Computed values

[GGA-PBE] rhombohedral BaTiO3 (R3m), -1.6% uniaxial strain along [0001]: atomic volume = 13.3 A^3/atom; vs observed: unstrained BaTiO3 (R3m): volume = 12.85 Å³/atom (diffraction)
[GGA-PBE] CoLuNi₄Pb (Pnma): atomic volume = 14.5 A^3/atom
[PET-OMAD-S+D3(BJ) (machine-learned potential)] N₃Sc₂Y (P3̄m1), uniaxially strained by -0.8% along [11̄00]: atomic volume = 11.8 A^3/atom
[GGA-PBEsol] Fe3Pt (P-4m2): total magnetic moment per atom = 0.00 μB per atom; vs observed: Fe0.75Pt0.25 (Pm-3m): saturation moment per atom = 2.15 μB
[GGA-PBE] Cr₂MnP₃ (P3̄m1), fixed Cr₂MnAs₃ cell: total magnetic moment per atom = 1.23 μB per atom
[rev-vdW-DF2] MoS₂Te₂W, two-dimensional crystal, in-plane εxx = εyy = +4.8%: electron band mass = 0.38 mₑ
[GGA-PBE] MoO₉W₂ (Cmmm), uniaxially strained by -0.8% along [001]: calculated energy band gap = 0.29 eV
[GGA-PBE] Sc2Co3Si (P63/mmc): E_form = -0.61 eV per atom
[DFT-LDA] dhcp Al (P63/mmc), at 1.5 GPa: lowest q = 0 optical phonon frequency ν_opt (minus sign if imaginary) = 84.77 1/cm
[rev-vdW-DF2] O₆RbSeTe (Imma): density of electronic states g(E) within roughly 0.4 eV on either side of the Fermi level = 0.093 states/eV per atom
[PBE+D3(BJ)] Ni3TeP3Cl3 (R3): density of electronic states g(E) within roughly 0.2 eV on either side of the Fermi level = 0.647 states/eV per atom
[GGA-PBE] AlGaSe₃ (C2/m), at p = 1 GPa: cell length a = 16.33 Å, lattice parameter b = 3.835 Å, length of lattice vector c = 7.420 Å, D_calc = 4.890 g/cm3, mean nearest-neighbour (NN) spacing = 2.457 Å, minimum first-shell distance around Se = 2.396 Å
[GLLB-SC] Ge₂In₂O₇ (Fd3̄m): electron band mass = 0.25 mₑ
[PBE0] HfO₈Zr₃ (I4̄2m), (001) in-plane biaxial strain of -3.6%, no out-of-plane cell relaxation: calculated energy band gap = 6.80 eV
[GLLB-SC] GaAlN2 (P3m1): electron band mass = 0.25 mₑ
[GGA-PBE] hexagonal close-packed Os, at p = 6 GPa: atomic volume = 14.1 A^3/atom; vs observed: Os (P63/mmc) at ambient pressure: volume = 13.99 Å³/atom (diffraction)